First-principles data

[r2SCAN] CdZn2Te3 (Imm2), (010) surface, 13.2 Å film: calculated Eg = 1.88 eV
[HSE06] H1 Na1 Sb2 Sr3 (No. 71): calculated Eg = 1.48 eV
[r2SCAN+rVV10] Mo2 S1 Se1 Te4 W1 (No. 8): calculated Eg = 0.97 eV
[HSE06] As1 Au1 Te1 (No. 12), (100)-oriented surface, 17.2 Å film: calculated Eg = 0.00 eV
[HSE06] Cs2CuBrCl6 (I4/mmm), (100) surface, 15.0 Å film: calculated Eg = 1.57 eV
[HSE06] Ga2 Pt1 Zr2 (No. 127): calculated Eg = 0.00 eV
[HISS] NiS2 (nickel disulfide) (No. 14), isolated sheet, 2 layers: calculated Eg = 2.65 eV; vs expt.: bulk NiS2 (cubic pyrite, Pa-3): band gap = 0.3 eV (300 K, optical studies)
[HSE06] PdAg4Zn5 (P4/mmm), (101) surface, 9.1 Å film: calculated Eg = 0.00 eV
[WC] Ca2 Mg1 Ni2 (No. 71), (100)-oriented surface, 12.4 Å film: calculated Eg = 0.00 eV
[HSE06] As2 O6 Ra1 (No. 162), (11-20)-oriented surface, 9.9 Å film: calculated Eg = 4.85 eV
[HSE06@PBE] zincblende magnesium telluride: calculated Eg = 3.19 eV; vs expt.: band gap = 3.5 eV (quoted in the Experimental column of Table 1)
[HISS] Y3NiIn5, (10-10) film, about 13 Å thick (on the ordered crystal's own axes): calculated Eg = 0.00 eV